Computed values

formula	space group	system	method	remark	result	expt.
In5PAsSb3	R3m	-	v2-sregTM	-	density of states within about 0.2 eV of the Fermi energy 0.042 states/eV per atom	-
TaVTi4Ga2 intermetallic	I4/mmm	+2% biaxial strain in the (001) plane, other dimensions held	v2-sregTM	-	density of states within about 0.2 eV of the Fermi energy 1.180 states/eV per atom; spin polarization around the Fermi energy -17.34 %; largest on-site spin moment 1.443 Bohr magnetons	-
Au2AgAl intermetallic	P4/mmm	-	HSE06	-	density of states within about 0.2 eV of the Fermi energy 0.226 states/eV per atom	-
Ti2Cr intermetallic	Cmcm	+1.2% uniaxial strain along [010]	TPSS	-	density of states within about 0.2 eV of the Fermi energy 1.427 states/eV per atom	-
SrHg2Ge2 (strontium mercury germanide)	I4/mmm	on the lattice of SrHg2In2	LAK	-	density of states within about 0.2 eV of the Fermi energy 0.305 states/eV per atom	-
AlGa2NAs2	P3m1	-	HSE06	-	density of states within about 0.2 eV of the Fermi energy 0.055 states/eV per atom; shear modulus (VRH average) 35.84 GPa; Young's modulus (Voigt–Reuss–Hill average) 94.67 GPa; elastic stiffness constant C11 123.9 GPa; elastic stiffness constant C12 75.69 GPa; elastic stiffness constant C13 49.48 GPa	-
Ni2B (nickel boride)	I4/mcm	+2.4% uniaxial strain along [001]	WC	-	density of states within about 0.2 eV of the Fermi energy 0.585 states/eV per atom	-
Si5C3Ge2	I-4m2	-	optB88-vdW	-	density of states within about 0.2 eV of the Fermi energy 0.166 states/eV per atom	-
FeAl intermetallic	Imma	at 2 GPa	r2SCAN	-	density of states within about 0.2 eV of the Fermi energy 0.536 states/eV per atom; mean Fermi velocity ⟨vF⟩ 4.065 10⁵ m/s; spin polarization around the Fermi energy -50.15 %; largest on-site spin moment 2.387 Bohr magnetons	FeAl (Pm-3m) at ambient pressure: ordered moment 0 μB (for Fe)
NiAs-type NbS	P63/mmc	+1% uniaxial strain along [1-100]	r2SCAN+SOC	-	density of states within about 0.2 eV of the Fermi energy 0.646 states/eV per atom; mean Fermi velocity ⟨vF⟩ 5.342 10⁵ m/s; strain energy Es 0.720 meV/atom; applied uniaxial stress (σ > 0 for tension) 1.692 GPa	-
Ba2AgCu2 intermetallic	R-3m	-	r2SCAN+SOC	doubtful	density of states within about 0.2 eV of the Fermi energy 0.623 states/eV per atom	-
TiZrV2Si2 (titanium zirconium vanadium silicide)	I4mm	-	HSE06	-	density of states within about 0.2 eV of the Fermi energy 0.403 states/eV per atom	-
HfCo2In intermetallic	Fm-3m	-	r2SCAN	-	density of states within about 0.2 eV of the Fermi energy 0.475 states/eV per atom; mean Fermi velocity ⟨vF⟩ 3.825 10⁵ m/s; spin polarization around the Fermi energy 15.45 %; largest on-site spin moment 0.887 Bohr magnetons	-
Zn4Au2GeSi	P-6m2	-	r2SCAN	doubtful	density of states within about 0.2 eV of the Fermi energy 0.420 states/eV per atom	-
Mg2LaAs2 (magnesium lanthanum arsenide)	P-3m1	-	BLYP	-	density of states within about 0.2 eV of the Fermi energy 0.459 states/eV per atom	-
VMoSi (vanadium molybdenum silicide)	Ima2	-	TPSS	-	density of states within about 0.2 eV of the Fermi energy 0.921 states/eV per atom	-
Ti2IrSi5 (titanium iridium silicide)	C222	on the lattice of Ti2IrAl5	rSCAN	-	density of states within about 0.2 eV of the Fermi energy 0.533 states/eV per atom	-
SrNi2Zn3 intermetallic	P6/mmm	-	HSE06	-	density of states within about 0.2 eV of the Fermi energy 0.383 states/eV per atom	-
CaYIrRh3 intermetallic	R3m	+1.2% shear strain between [0001] and [1-100]	LDA	-	density of states within about 0.2 eV of the Fermi energy 0.860 states/eV per atom	-
η-Sn4Au	Ccce	-0.8% uniaxial strain along [001]	r2SCAN	-	density of states within about 0.2 eV of the Fermi energy 0.406 states/eV per atom; strain energy Es 0.461 meV/atom; applied uniaxial stress (σ > 0 for tension) -0.621 GPa	-
Ti5S4	I4/m	-	LDA	-	density of states within about 0.2 eV of the Fermi energy 0.817 states/eV per atom	-
CoNiAgIr	Pmm2	-1% uniaxial strain along [010]	r2SCAN+SOC	-	density of states within about 0.2 eV of the Fermi energy 0.886 states/eV per atom; largest on-site spin moment 2.094 Bohr magnetons; largest absolute orbital contribution to an atom's magnetic moment 0.108 Bohr magnetons	-
CoPd3 intermetallic	P4/mmm	-	PBEsol+SOC	-	density of states within about 0.2 eV of the Fermi energy 1.071 states/eV per atom; largest on-site spin moment 2.007 Bohr magnetons; largest absolute orbital contribution to an atom's magnetic moment 0.101 Bohr magnetons	CoPd3 (alloy, Fm-3m): ordered moment 2 μB (for Co, neutron diffuse scattering)
HfCo3Zn2	P4/mmm	on the lattice of VCo3Zn2	HSE06	-	density of states within about 0.2 eV of the Fermi energy 0.305 states/eV per atom	-
IrLaSiN	P4/nmm	-	LDA	-	density of states within about 0.2 eV of the Fermi energy 0.340 states/eV per atom	-
ScHfNi intermetallic	P4/nmm	-	LDA (VWN)	-	density of states within about 0.2 eV of the Fermi energy 0.962 states/eV per atom	-
ScLiZnAl	F-43m	-	PBEsol	-	density of states within about 0.2 eV of the Fermi energy 0.382 states/eV per atom; mean Fermi velocity ⟨vF⟩ 5.716 10⁵ m/s; shear modulus (VRH average) 49.86 GPa; Young's modulus (Voigt–Reuss–Hill average) 122.0 GPa; elastic stiffness constant C11 116.0 GPa; elastic stiffness constant C12 52.29 GPa	-
AuRb2Br3Cl	Amm2	-	PBEsol	-	density of states within about 0.2 eV of the Fermi energy 0.425 states/eV per atom; shear modulus (VRH average) 6.38 GPa; Young's modulus (Voigt–Reuss–Hill average) 16.13 GPa; Poisson's ratio (Hill) 0.263; polycrystalline P-wave velocity 2.140 km/s; vt (polycrystal) 1.213 km/s	-
PdPt2Bi2 intermetallic	R-3m	+2% biaxial strain in the (0001) plane	HSE06	-	density of states within about 0.2 eV of the Fermi energy 0.348 states/eV per atom; strain energy Es 8.797 meV/atom; half-trace of the in-plane stress tensor (compression negative) 3.282 GPa	-
WNbC2 (tungsten niobium carbide)	R3m	-	HSE06	-	density of states within about 0.2 eV of the Fermi energy 0.299 states/eV per atom; mean Fermi velocity ⟨vF⟩ 5.899 10⁵ m/s	-
La2Ni3Sn intermetallic	P-6m2	on the lattice of La2Ni3Ge	PBEsol	-	density of states within about 0.2 eV of the Fermi energy 0.742 states/eV per atom; Drude plasma energy ħω_p averaged over directions 3.335 eV; intraband plasma energy for polarisation parallel to the basal plane 3.605 eV; ωp ∥ c 2.716 eV; direction-averaged ρλ 16.81 10⁻¹⁶ Ω m²; bulk resistivity × MFP, basal plane 14.10 10⁻¹⁶ Ω m²	-
Ti6N	P-31m	-	MS-PBEl	-	density of states within about 0.2 eV of the Fermi energy 0.733 states/eV per atom	-